Calculated properties

Q: What does r2SCAN+rVV10 give for Cs2TlBiBr6 [P4/m]?
A: The volume is 40.1 Å³/atom.

Task: estimate the HSE06 result for Li3CoF5 [P21].
Answer: volume 9.4 Å³/atom

Task: estimate the PBEsol result for Li2ZnMo2N4 [P63mc].
Answer: volume 9.5 Å³/atom

Task: estimate the r2SCAN+rVV10 result for zinc nitride fluoride (Zn2NF) [I-42d].
Answer: volume 13.0 Å³/atom

Q: What does r2SCAN give for Ni2AlO4 [Cmmm]?
A: The volume is 9.4 Å³/atom.

Task: estimate the PBEsol result for Sc3CrC4 [Immm].
Answer: volume 11.1 Å³/atom

Q: What does PBEsol give for SrBi2O4 [C2/m]?
A: The volume is 18.2 Å³/atom.

Q: What does r2SCAN+rVV10 give for Tl2CdSe2 [Pmc21]?
A: The volume is 29.2 Å³/atom.

Task: estimate the r2SCAN result for Sc2B [Pnma].
Answer: volume 18.9 Å³/atom

Task: estimate the r2SCAN result for TlNbWO6 [R3m].
Answer: volume 14.0 Å³/atom

Task: estimate the r2SCAN result for LaCdTl [P63mc].
Answer: volume 28.4 Å³/atom

Q: What does r2SCAN+rVV10 give for BiInSe3 [R3m]?
A: The volume is 27.2 Å³/atom.

Q: What does r2SCAN give for La3CuGeS7 [P63]?
A: The volume is 22.9 Å³/atom.
In experiments on La3CuGeS7 (P63), the volume is 22.41 Å³/atom (296 K, diffraction).

Task: estimate the r2SCAN result for LaAgMo2O8 [I-4].
Answer: volume 13.9 Å³/atom

Q: What does r2SCAN+rVV10 give for SrAs [P63/mmc]?
A: The volume is 30.1 Å³/atom.

Task: estimate the LDA result for CsCd2 [Pmmn].
Answer: volume 35.0 Å³/atom

Q: What does PBEsol give for LiZr2RhIn2 [P4/mmm]?
A: The volume is 18.7 Å³/atom.

Task: estimate the r2SCAN+rVV10 result for Au2SO4 [I41/a].
Answer: volume 14.4 Å³/atom

Task: estimate the r2SCAN result for ordered LiCd0.5Zn0.5P [R3m].
Answer: volume 17.2 Å³/atom

Q: What does r2SCAN give for Al2BC [R-3m]?
A: The volume is 12.9 Å³/atom.

Task: estimate the r2SCAN result for CaPbTi2O6 [Pmm2].
Answer: volume 13.0 Å³/atom

Q: What does r2SCAN give for Zr2GeWN6 [R3]?
A: The volume is 12.5 Å³/atom.

Task: estimate the r2SCAN result for NiPdZn2 [P4/mmm].
Answer: volume 12.8 Å³/atom

Q: What does PBEsol give for ordered IrGe0.5Si0.5 [Pmn21]?
A: The volume is 14.7 Å³/atom.